Simulation summary

compound  space group  case  observed  theory  remark  result
Au2FeO4Sc  #12  -  -  DFT (r2SCAN)  -  largest spin moment on one atom 4.054 μB
TiF3 (titanium(III) fluoride)  -  2D sheet, -2% biaxial strain in its plane  -  DFT (r2SCAN)  -  largest spin moment on one atom 0.904 μB; energy relative to the unstrained cell 6.229 meV/atom; mean in-plane stress, positive in tension -1.185 N/m
sarcopside-type Ni3P2O8  P21/c  +1% uniaxial strain along [010]  -  DFT (PBEsol)  -  largest spin moment on one atom 1.614 μB; energy relative to the unstrained cell 0.495 meV/atom; uniaxial stress, positive in tension 1.813 GPa
Ni3O4Zn  #166  -  -  PBE0  -  largest spin moment on one atom 1.654 μB
MnS (manganese(II) sulfide)  #166  +1.6% uniaxial strain along [0001]  unstrained MnS (Fm-3m): ordered moment = 4.54 μB (powder, for Mn, 4.2 K, neutron diffraction)  PBE+rVV10L+U  -  largest spin moment on one atom 4.531 μB; energy relative to the unstrained cell 1.421 meV/atom; uniaxial stress, positive in tension 1.696 GPa
Li2Mn3O8Ta  #12  -  -  hybrid DFT (HSE06)  -  largest spin moment on one atom 3.771 μB
Cd2MnS3  Imm2  +2.25% uniaxial strain along [010]  -  DFT (PBEsol)  -  largest spin moment on one atom 4.116 μB; energy relative to the unstrained cell 1.707 meV/atom; uniaxial stress, positive in tension 1.096 GPa
BiMnTe3  #12  -  -  r²SCAN+rVV10  -  largest spin moment on one atom 3.484 μB
EuPd2Sn2  #129  -0.75% biaxial strain in the (100) plane  -  DFT (PBEsol)  -  largest spin moment on one atom 6.517 μB; energy relative to the unstrained cell 1.099 meV/atom; mean in-plane stress, positive in tension -1.050 GPa
Ag3Co3Sn2  R3m  -  -  DFT (PBE)  -  largest spin moment on one atom 1.280 μB
FeGeO6Si  #3  -  -  DFT (LDA)  -  largest spin moment on one atom 2.951 μB
O6RuSnSr2  #87  at 2.5 GPa  -  DFT (PBEsol)  doubtful  largest spin moment on one atom 1.044 μB
Cd9EuNi2  #191  -  -  PBE+U  -  largest spin moment on one atom 6.750 μB
Co2RhNiP2  P-62m  at 5 GPa  -  vdW-DF-cx  -  largest spin moment on one atom 0.139 μB
F8MnNi3  #10  -  -  LDA+U  -  largest spin moment on one atom 4.627 μB
Cu3Hf4O12Sn  #204  -  -  DFT (LDA)  -  largest spin moment on one atom 0.538 μB
Al10Au2Eu  #63  -  -  PBE+U  -  largest spin moment on one atom 6.710 μB
Mn2P2S3Se3  #146  -0.5% biaxial strain in the (0001) plane  unstrained MnPS1.5Se1.5 (alloy, layered rhombohedral, MnPSe3 type, R-3): ordered moment = 4.37 μB (for Mn, 15 K, neutron magnetic PDF)  rev-vdW-DF2  -  largest spin moment on one atom 4.133 μB; energy relative to the unstrained cell 0.473 meV/atom; mean in-plane stress, positive in tension -0.630 GPa
AlFeLa2O6  #148  -1.2% uniaxial strain along [1-100]  -  DFT (PBEsol)  doubtful: the run may have ended in a false, metastable or unconverged electronic or spin state  largest spin moment on one atom 0.880 μB; energy relative to the unstrained cell 0.329 meV/atom
CoLu2Sn4  #63  -  -  DFT (PBE)  -  largest spin moment on one atom 0.710 μB
Cu2GaGd2  #64  -  -  PBE+U  -  largest spin moment on one atom 7.030 μB
Ba3FeO7V  #107  -  -  DFT (r2SCAN)  -  largest spin moment on one atom 3.870 μB
Ba3Cr2O7  #64  -  -  PBE+U  -  largest spin moment on one atom 2.120 μB
FeVZr  #38  -  -  DFT (PBE)  -  largest spin moment on one atom 1.360 μB
Ag8O6V  #185  -  -  DFT (r2SCAN)  -  largest spin moment on one atom 0.000 μB
Ba2O6RuTi  #123  -1% biaxial strain in the (001) plane  -  TPSS  doubtful  largest spin moment on one atom 0.703 μB
Bi2NiO6Si  #146  -  -  PBEsol+U  doubtful  largest spin moment on one atom 1.740 μB
LiO6Os2Rb2  #148  -  -  DFT (PBEsol)  -  largest spin moment on one atom 0.385 μB
Mn2O6S  #136  -  -  PBE+U  -  largest spin moment on one atom 3.850 μB
CuPbF6  P-1  -  -  DFT (PBEsol)  -  largest spin moment on one atom 0.768 μB
K2CaFeF7  Imma  -  -  PBE+U  -  largest spin moment on one atom 4.440 μB
Cr2LaO7Sr2  #107  -  -  PBE+U  -  largest spin moment on one atom 2.670 μB